According to PBEsol, MnRu2As (Fm-3m) has an atomic volume of 13.2 Å^3/atom.
At the PBEsol level, Mg3SnSTeSe2 (Cm) shows an atomic volume of 22.5 Å^3/atom.
According to HISS, Gd2Pd4Si3Ge (Amm2) has an atomic volume of 17.4 Å^3/atom.
At the r2SCAN level, Sc2HfCu (P4/mmm) shows an atomic volume of 20.1 Å^3/atom.
Measurements on Po (Pm-3m) find a volume of 37.43 Å³/atom (283 K, diffraction). According to r2SCAN, Po (Pm-3m) has an atomic volume of 37.1 Å^3/atom.
According to r2SCAN, Al2PSb (Pmn2_1) has an atomic volume of 24.6 Å^3/atom.
At the PBEsol level, Pt4CuAgGa2 (Cmmm) shows an atomic volume of 14.4 Å^3/atom.
At the r2SCAN level, HgZn2S3 (P3m1) shows an atomic volume of 21.5 Å^3/atom.
At the LAK level, Hf2PdNiSi2 (R3m) shows an atomic volume of 17.6 Å^3/atom.
At the r2SCAN level, Ca2InGaN2 (P4mm) shows an atomic volume of 17.1 Å^3/atom.
According to MS0, MgHfRhGa (F-43m) has an atomic volume of 16.5 Å^3/atom.
At the MACE-MPA-0+D3(BJ) (machine-learned potential) level, Y3NbO7 (C222_1) shows an atomic volume of 13.5 Å^3/atom.
At the r2SCAN level, Sc2TiZn6 (P6/mmm) shows an atomic volume of 16.4 Å^3/atom.
According to MACE-MPA-0 (machine-learned potential), La3Pt2Cu4 (C2/m) has an atomic volume of 21.5 Å^3/atom.
At the PBEsol level, Fe13InGa2 (Amm2) shows an atomic volume of 11.8 Å^3/atom.
At the PBEsol level, Ti2Rh (Cmcm) shows an atomic volume of 14.9 Å^3/atom.
In the lab, BaZn2Si2O7 (Cmc21) shows a volume of 13.93 Å³/atom (diffraction). According to PBEsol, BaZn2Si2O7 (Cmcm) has an atomic volume of 14.0 Å^3/atom.
At the rVV10 level, AlGaS2F2 (Pm) shows an atomic volume of 19.5 Å^3/atom.
According to PET-MAD-S 1.6 (machine-learned potential), MoTaNbAlC3 (Pm) has an atomic volume of 11.6 Å^3/atom.
At the r2SCAN level, MgHg4STe4 (Cm) shows an atomic volume of 33.2 Å^3/atom.
According to optB88-vdW, MgLaSn (P4/nmm) has an atomic volume of 28.6 Å^3/atom.
According to PBEsol, CoPt3Ni2 (C2/m) has an atomic volume of 12.9 Å^3/atom.
According to r2SCAN+SOC, BaMgAg (P4/nmm) has an atomic volume of 31.9 Å^3/atom.
According to PET-OMAD-S (machine-learned potential), Nb3VO10 (P1) has an atomic volume of 13.4 Å^3/atom.